Calculated properties

We ran PET-OMat-S (machine-learned potential) on Ti$_{2}$LiAs$_{3}$ in P$\bar{4}$m2 and found that its volume is 16.6 Å3/atom.
When SnGeSiO$_{6}$ in P312 is calculated with PBEsol, the volume is 9.7 Å3/atom.
We ran PBEsol on HgCu$_{2}$SiSeTe$_{3}$ in Cm and found that its volume is 25.9 Å3/atom.
We ran PBEsol on GaCo$_{3}$Sc$_{2}$ in R$\bar{3}$m (-0.5% uniaxial deformation along [1$\bar{1}$00]) and found that its volume is 13.6 Å3/atom.
When ZnCdGeSe$_{4}$ in I$\bar{4}$ is calculated with PBEsol, the volume is 24.7 Å3/atom.
We ran r²SCAN+D3(BJ) on 2H β-GaSe (-0.75% uniaxial deformation along [1$\bar{1}$00]) and found that its volume is 24.5 Å3/atom. Experiment gives unstrained GaSe (P63/mmc) a volume of 24.24 Å³/atom (diffraction).
When CdScCsI$_{6}$ in P312 is calculated with LDA, the volume is 44.1 Å3/atom.
We ran SevenNet-0+D3(BJ) (machine-learned potential) on pseudobrookite Ti$_{2}$MgO$_{5}$ and found that its volume is 11.5 Å3/atom. In experiments on Ti2MgO5 (Cmcm), the volume is 11.37 Å³/atom (diffraction).
When Cs2PbO3 in Cmc21 is calculated with PBEsol, the volume is 22.1 Å3/atom.
We ran r²SCAN+rVV10 on HfTe$_{2}$ in P$\bar{3}$m1 (at 1 gigapascals) and found that its volume is 29.8 Å3/atom.
When SrCO$_{3}$ in R3m (+0.75% uniaxial deformation along [0001]) is calculated with LDA, the volume is 12.0 Å3/atom. In experiments on unstrained SrCO3 (Pnma), the volume is 12.76 Å³/atom (diffraction).
We ran rVV10 on CdAt$_{2}$ in P4$_{2}$/nmc and found that its volume is 44.2 Å3/atom.
When PdNi$_{5}$Hf$_{3}$Mg$_{3}$ in Cmm2 is calculated with r2SCAN, the volume is 15.6 Å3/atom.
When CoLuH$_{6}$ in R$\bar{3}$m (biaxial ε$_{∥}$ = +0.75%, (0001) plane) is calculated with r2SCAN, the volume is 7.0 Å3/atom.
When ZrS in Cmcm is calculated with optB86b-vdW, the volume is 17.5 Å3/atom. In the lab, ZrS (P4/nmm) shows a volume of 19.88 Å³/atom (diffraction).
We ran PET-OMat-S (machine-learned potential) on wurtzite CdSe (biaxial ε$_{∥}$ = -0.5%, (11$\bar{2}$0) plane) and found that its volume is 29.7 Å3/atom. Experiment gives unstrained CdSe (P63mc) a volume of 28.05 Å³/atom (diffraction).
When AgSr in Pm$\bar{3}$m is calculated with r²SCAN+D3(BJ)+SOC, the volume is 28.7 Å3/atom. In experiments on AgSr (Pnma), the volume is 31.64 Å³/atom (diffraction).
We ran LDA on AlInB$_{2}$P$_{4}$ in Pmm2 (at 7.5 gigapascals) and found that its volume is 15.3 Å3/atom.
When AlGaInP$_{3}$ in P3m1 is calculated with r2SCAN, the volume is 22.1 Å3/atom.
We ran PET-OMat-S+D3(BJ) (machine-learned potential) on AgScSe$_{2}$ in R3m and found that its volume is 23.1 Å3/atom.
We ran r2SCAN on Nb3Bi in Pm-3n and found that its volume is 19.2 Å3/atom.
When zincblende MgTe (+1.2% uniaxial deformation along [110]) is calculated with LDA, the volume is 32.3 Å3/atom. Experiment gives unstrained MgTe (P63mc) a volume of 32.42 Å³/atom (diffraction).
When InRb$_{2}$SbI$_{6}$ in R3 (at 1 gigapascals) is calculated with HSE06, the volume is 44.4 Å3/atom.
When PtRhAl2 in Fm-3m is calculated with PBEsol, the volume is 13.7 Å3/atom.